Calculated properties

CdHgSTe (Cm, monoclinic), [010], [001] shear strain component = +3.6% / Stillinger-Weber (force field) (remark: without LO-TO splitting) / ω_max(Γ) 344 1/cm
beta-PdCu / MEAM (force field) (remark: without LO-TO splitting) / ω_max(Γ) 176 1/cm
LaHfN2I (P21/m, monoclinic), at 2 GPa / r2SCAN (remark: without LO-TO splitting) / ω_max(Γ) 681 1/cm
Ti3Zn2Sn (P4/mmm, tetragonal) / HSE06 (remark: without LO-TO splitting) / ω_max(Γ) 229 1/cm
beryllium telluride (F-43m, cubic), [110], [001] shear strain component = +4.5% / r2SCAN (remark: without LO-TO splitting) / ω_max(Γ) 471 1/cm; vs lab value: BeTe (F-43m): highest zone-centre phonon = 461 cm⁻¹ (film, Raman scattering)
ZrSi2-type hafnium digermanide, biaxially strained by +1.5% in the (001) plane / PBEsol (remark: without LO-TO splitting) / ω_max(Γ) 237 1/cm
BeCuGaSe3 (Cm, monoclinic) / r2SCAN (remark: without LO-TO splitting) / ω_max(Γ) 509 1/cm
Mg2STe (P3m1, trigonal) / CHGNet 0.3.0 (machine-learned potential) (remark: without LO-TO splitting) / ω_max(Γ) 328 1/cm